{"formula": "hexagonal lanthanum oxysulphide", "case": "(0001)-plane biaxial strain: -0.75%", "xc": "DFT (PBEsol)", "computed direct band gap [eV]": 3.039}
{"formula": "lead zirconate titanate 50/50", "sg": "#160", "xc": "DFT (PBEsol)", "computed direct band gap [eV]": 2.740}
{"formula": "β-trigermanium tetranitride", "sg": "#176", "case": "initial structure: P63", "xc": "HSE06@PBE", "computed direct band gap [eV]": 3.421}
{"formula": "4H-carborundum", "sg": "#186", "case": "under 3 GPa", "experiment": "SiC (3C, F-43m) at ambient pressure: smallest direct gap 6.0 eV (298 K)", "xc": "HSE06+D3(BJ)", "computed direct band gap [eV]": 4.415}
{"formula": "BeBa2O3", "sg": "#64", "xc": "PBE0@PBE", "computed direct band gap [eV]": 5.258}
{"formula": "A-type lanthanum sesquioxide", "case": "(0001)-plane biaxial strain: -0.5%", "experiment": "La2O3 (C-form, Ia-3): optical gap 5.6 eV (film, onset of strong absorption, UV absorption edge)", "xc": "PBE+D3(BJ)", "computed direct band gap [eV]": 3.967}
{"formula": "Ga3InSe4", "sg": "#156", "case": "(0001)-plane biaxial strain: -1%", "xc": "PBE+D3(BJ)", "computed direct band gap [eV]": 0.781}
{"formula": "rock-salt strontium monoselenide", "sg": "#225", "case": "+2.4% axial strain in the [001] direction", "experiment": "unstrained SrSe (Fm-3m): smallest direct gap 4.47 eV (single crystal, optical spectra)", "xc": "GW (G0W0 from PBE)", "computed direct band gap [eV]": 4.116}
{"formula": "MoW3Se8", "sg": "#187", "case": "(0001)-plane biaxial strain: -0.5%", "xc": "HSE06@PBE", "computed direct band gap [eV]": 1.994}
{"formula": "niningerite (magnesium monosulfide)", "case": "(001)-plane biaxial strain: +2%", "xc": "GW (G0W0 from PBEsol)", "computed direct band gap [eV]": 4.892}
{"formula": "cesium magnesium triiodide", "sg": "#194", "case": "lattice parameters set to CsMnI3 values", "experiment": "unstrained CsMgI3 (CsNiCl3 type, P63/mmc): band gap 4.8 eV (approximate value)", "xc": "DFT (PBEsol)", "computed direct band gap [eV]": 2.999}
{"formula": "LaYAl2O6", "sg": "P4/mmm", "case": "at 5 GPa", "xc": "optB88-vdW", "computed direct band gap [eV]": 3.634}